DFT results

| Formula | Space group | System | Functional | Remark | Result | expt. |
|---|---|---|---|---|---|---|
| CdZn5S3Te3 | P3m1, no. 156 | - | DFT-r2SCAN | without LO-TO splitting | top zone-centre optical mode 326 cm-1 | - |
| HfCu4Pt | F-43m | - | DFT-r2SCAN | - | ΔEf -0.43 eV/atom | - |
| Mg2Sc6C | Fm-3m, no. 225 | - | DFT-HSE06 | - | Poisson's ratio from the Hill-averaged bulk and shear moduli 0.230 | - |
| NdCuSi | P63/mmc, no. 194 | - | MACE-MPA-0 (machine-learned potential) | - | average volume per atom 20.4 Å3/atom | volume 20.01 Å³/atom (diffraction) |
| Zn2HgS3 | I212121 | - | DFT-r2SCAN | without LO-TO splitting | top zone-centre optical mode 336 cm-1 | - |
| TaTi2InB | P4/mmm, no. 123 | - | DFT-PBEsol | - | ΔEf -0.30 eV/atom | - |
| In2GaAlAs3P | Cm | +1% biaxial strain in the (001) plane | DFT-HSE06 | - | lowest zone-centre optic mode frequency (negative when imaginary) 56.61 cm-1 | - |
| Al7InO12 | Pm, no. 6 | - | DFT-r2SCAN | - | ΔEf -2.86 eV/atom | - |